Simulation summary

With r²SCAN+U, we obtain for SrMnGa2O6 in I41/a a D_calc of 4.60 g/cm3 and an energy relative to the most stable decomposition products of 116 meV/atom. With r²SCAN+U, we obtain for CoMnF₆ in P1̄ a bulk elastic modulus of 37 GPa. Calculations on CoRh₂Te₆ in C2/m with r²SCAN+rVV10 yield an atomic volume of 23 Å^3/atom. Calculations on Ni2Pt3 in I4/mmm with r²SCAN yield a calculated band gap of 0.0 eV. With r²SCAN+U, we obtain for molybdenum(V) oxide (Mo₂O₅) in P1̄ a calculated Eg (direct) of 1.43 eV. With LDA, by a search for non-collinear orders, we obtain for LaMn₂Si₂ in I4/mmm a total magnetization from a noncollinear calculation of 3.12 μB per formula unit. With r²SCAN, we obtain for NiPd₃ in P6₃/mmc a formation energy from the elements of 0.0 eV/atom. With r²SCAN, we obtain for β-GaAlO₃ an atomic volume of 10 Å^3/atom. With r²SCAN, we obtain for a (011̄)-oriented GaAl₂V₃O₁₂ surface in P1̄ an ionisation energy of 7.2 eV. With r²SCAN+rVV10, we obtain for AuScTe₃ in P1 an energy relative to the most stable decomposition products of 41 meV/atom, an E_coh per atom of 3.83 eV/atom and an electronic DOS g(EF) of 0.24 per eV per atom. With r²SCAN, we obtain for Cs₄CI₃ in Cmmm a formation energy from the elements of -1.3 eV/atom. With r²SCAN+U, we obtain for SrMn₇O₈ in P2₁ a net magnetization of 0.0 μB per atom. Calculations on NbMoFeRu₃ZnSn in P4/nmm with GGA-PBEsol yield a rigidity modulus of 94 GPa and a Young's modulus of 250 GPa. Calculations on Na₂Fe₂Al₂Mo₃O₁₆ in R3m with r²SCAN+U yield a net magnetization of 0.0 μB per atom. With r²SCAN+U, we obtain for Na₂Mn₉SiO₁₂ in P3m1 a formation energy from the elements of -2.0 eV/atom. Calculations on Ba₄Sm₄Zn₄Mn₂Fe₂O₂₁ in P4̄m2 with r²SCANh (remark: 4f moments left out) yield a net magnetization of 0.0 μB per atom. Calculations on MoAgSi₂ in P4/nmm with r²SCAN yield a D_calc of 7.48 g/cm3, an energy relative to the most stable decomposition products of 33 meV/atom, an E_coh per atom of 4.78 eV/atom and an electronic DOS g(EF) of 0.15 per eV per atom. With HSE06, we obtain for MgBeTe₂ in I4̄2d a net magnetization of 0.0 μB per atom. With r²SCAN, we obtain for WCrTc₂ in Fm3̄m a bulk elastic modulus of 270 GPa. With r²SCAN+rVV10, we obtain for LuMgTiH₇ in P1̄ a largest local moment of 0.54 Bohr magnetons, a saturation magnetization of 0.03 T and a magnitude of the spin polarisation of the Fermi-level density of states of 8 %. With r²SCAN, we obtain for rock-salt scandium mononitride (NM calculation) an atomic volume of 11 Å^3/atom. In the lab, ScN (Fm-3m) shows a volume of 11.39 Å³/atom (diffraction). With r²SCAN, we obtain for Zr₆Si in C2/m a D_calc of 6.30 g/cm3, an energy relative to the most stable decomposition products of 56 meV/atom, an E_coh per atom of 5.84 eV/atom and an electronic DOS g(EF) of 0.72 per eV per atom. With r²SCAN, we obtain for Ni₆Ir in C2 a D_calc of 11.55 g/cm3, an energy relative to the most stable decomposition products of 0 meV/atom, an E_coh per atom of 5.01 eV/atom and an electronic DOS g(EF) of 0.93 per eV per atom. Calculations on VFeSi in Pnma (double counting: fixed, bands: pbesol, kelvin: 600) with PBEsol+DMFT at 600 K with a fixed double counting, paramagnetic yield a DMFT bandgap Eg in the PM phase of 0.0 eV, a correlation-induced mass enhancement calculated with DMFT of 2.60, a Sommerfeld coefficient γ per formula unit from DMFT of 34.5 mJ/(mol K²), a maximum persistent local magnetic moment along one axis in the paramagnetic state (DMFT) of 1.00 Bohr magnetons and a largest instantaneous local magnetic moment along one axis from DMFT of 1.90 Bohr magnetons.